DFT results

Pd2CaGeSi (space group P4/nmm)
functional: HISS
calculated E_g: 0.0 eV

In2SbAs (space group P4/mmm), 1 + 1 superlattice
functional: vdW-DF-cx
calculated E_g: 0.0 eV
measured: InAs0.50Sb0.50 (alloy, zinc blende, F-43m): band gap 0.11 eV (film, 5 K, magneto-infrared transmission)

In3AuLa (space group I4mm)
functional: PET-OMAD-S (machine-learned potential)
compression modulus: 62 GPa

Al3Pt2 (space group P-3m1)
functional: rev-vdW-DF2
calculated E_g: 0.0 eV

CdAg2AuSc4 (space group R-3m)
functional: optPBE-vdW
N(E) within ~0.4 eV of E_F: 1.015 states/eV per atom

PtTi3 (space group Pm-3n)
functional: DFT-r2SCAN
volume: 16 Å3/atom
measured: volume 15.91 Å³/atom (diffraction)

Fe3Ir4Cu (space group P4/mmm)
functional: r²SCAN+SOC
remark: not the ground state
N(E) within ~0.4 eV of E_F: 1.020 states/eV per atom
largest on-site spin moment: 3.138 Bohr magnetons
magnitude of the largest atomic orbital magnetic moment: 0.110 Bohr magnetons

WLi2S3 (space group R-3c)
functional: PET-OMat-S (machine-learned potential)
volume: 15 Å3/atom

Ru3VNbGe2 (space group R3m), periodic 1/1 multilayer
functional: vdW-DF2
N(E) within ~0.4 eV of E_F: 0.241 states/eV per atom

MnCuNaTeSe (space group P3m1), periodic 1/1 multilayer
functional: SevenNet-0 (machine-learned potential)
compression modulus: 32 GPa

Pd2AlCd (space group Fm-3m)
functional: PET-MAD-S 1.6 (machine-learned potential)
compression modulus: 139 GPa

hafnium indium carbide (Hf2InC) (space group R-3m)
functional: rMS-RPBEl
remark: doubtful: it includes the strain energy of another functional's geometry
formation energy from the elements: -0.8 eV/atom

Sn2Pd3Ni3 (space group Pmm2), periodic 1/1 multilayer
functional: MACE-MPA-0 (machine-learned potential)
compression modulus: 146 GPa

ordered Sn0.5Ge0.5S2 (space group I-4), periodic 1/1 multilayer
functional: MACE-MPA-0 (machine-learned potential)
volume: 27 Å3/atom

CdLaSi (space group I4_1md)
functional: WC
N(E) within ~0.4 eV of E_F: 0.634 states/eV per atom

ordered Sr1.5Ca0.5CuSb (space group P-4m2)
functional: DFT-HSE06
cell length a: 5.495 angstrom
c lattice constant: 7.773 angstrom
mass per unit volume: 4.765 g cm⁻³
average nearest-neighbor distance: 3.344 angstrom
average distance from Cu to its 14 nearest neighbors: 3.589 angstrom